DFT results

* LiPSe2 (Cc): PBE+D3 (remark: doubtful: it includes the strain energy of another functional's geometry) energy of formation -0.55 eV per atom
* HfSi2N4 (Cc, No. 9), -2.4% uniaxial strain along [100]: DFT-PBE theoretical smallest direct gap 2.049 eV
* triiron silicide (Pm-3m, No. 221): WC net moment 1.49 μB per atom [experiment: Fe3Si (D0_3, Fm-3m): saturation moment per atom 1.15 μB (polycrystal, 300 K, MPMS magnetometry)]
* In4TeSe2S (P3m1): SevenNet-l3i5+D3(BJ) (machine-learned potential) (remark: without LO-TO splitting) top optical phonon 251 cm⁻¹
* Al2NP (R3m, No. 160): PET-OMAD-S (machine-learned potential) volume 15.0 Å³ per atom
* ZrSnS3Te (P3m1, No. 156): rSCAN density of states within about 0.4 eV of the Fermi level 0.213 states/eV per atom
* La2MoSbTe2 (P-4m2, No. 115): optB88-vdW (remark: doubtful: it includes the strain energy of another functional's geometry) energy of formation -0.63 eV per atom
* ZrWN2 (P-6m2, No. 187): DFT (LDA) density of states within about 0.2 eV of the Fermi level 0.171 states/eV per atom, mean Fermi velocity 2.904 10⁵ m/s
* PtRh2Ni3Al6 (Pmm2), +1.5% biaxial strain in the (100) plane: DFT-PBE density of states within about 0.4 eV of the Fermi level 0.428 states/eV per atom
* h-BN (P63/mmc): GW (G0W0@PBE) theoretical band gap 5.07 eV [experiment: band gap 6.4 eV (hexagonal, approximate)]
* Sc3In2Al3N8 (C2/m), +1.12% shear strain between [100] and [010]: DFT-PBEsol energy relative to the unstrained cell 0.701 meV/atom, shear stress 1.902 GPa
* MgS (F-43m): DFT (r2SCAN) volume 22.7 Å³ per atom [experiment: MgS (Fm-3m): volume 17.61 Å³/atom (diffraction)]